Computed values

Cs2SnPbCl6 [P4/mmm] by MACE-MPA-0 (machine-learned potential) => bulk elastic modulus 22 GPa
CoTi [Pm-3m, #221] by DFT (PBE) => bulk elastic modulus 165 GPa; vs lab value: bulk modulus = 154 GPa
Ca2H2ClBr [P4mm, #99] by PET-MAD-S 1.6+D3(BJ) (machine-learned potential) => bulk elastic modulus 35 GPa
TaNbRh6 [P4/mmm] by PET-OMat-S (machine-learned potential) => bulk elastic modulus 246 GPa
Cs3NbO8 [I-42m] by DFT (PBE) => bulk elastic modulus 24 GPa
NbW2Ge6 [C222, #21] by PET-MAD-S 1.6 (machine-learned potential) => bulk elastic modulus 159 GPa
Ti7Cu3Al4 [P4mm, #99] by EAM (force field) => bulk elastic modulus 83 GPa
rock salt TiN by RPBE+SOC => bulk elastic modulus 262 GPa; vs lab value: bulk modulus = 292 GPa
Cr3GaB4 [Pmmm] by PET-OMat-S (machine-learned potential) => bulk elastic modulus 217 GPa
BiNiO3 [R3c] by MACE-MPA-0 (machine-learned potential) (remark: doubtful: it relaxed to a cell whose proportions differ from the given one's by over 8%) => bulk elastic modulus 136 GPa
ordered IrNi3Ge0.5Si3.5 [Pm, #6] by SevenNet-l3i5 (machine-learned potential) => bulk elastic modulus 179 GPa
VMoN2 [R-3m] by MACE-MPA-0 (machine-learned potential) => bulk elastic modulus 253 GPa
B1 VC by PET-MAD-S 1.6 (machine-learned potential) => bulk elastic modulus 248 GPa
FeCo3Se8 [R-3, #148] by PET-OMat-S (machine-learned potential) => bulk elastic modulus 110 GPa
GeBi3SbTe7 [P3m1, #156] by rVV10 => bulk elastic modulus 36 GPa
Hf2ZrCrN4 [Pmm2, #25] by MACE-MPA-0 (machine-learned potential) => bulk elastic modulus 237 GPa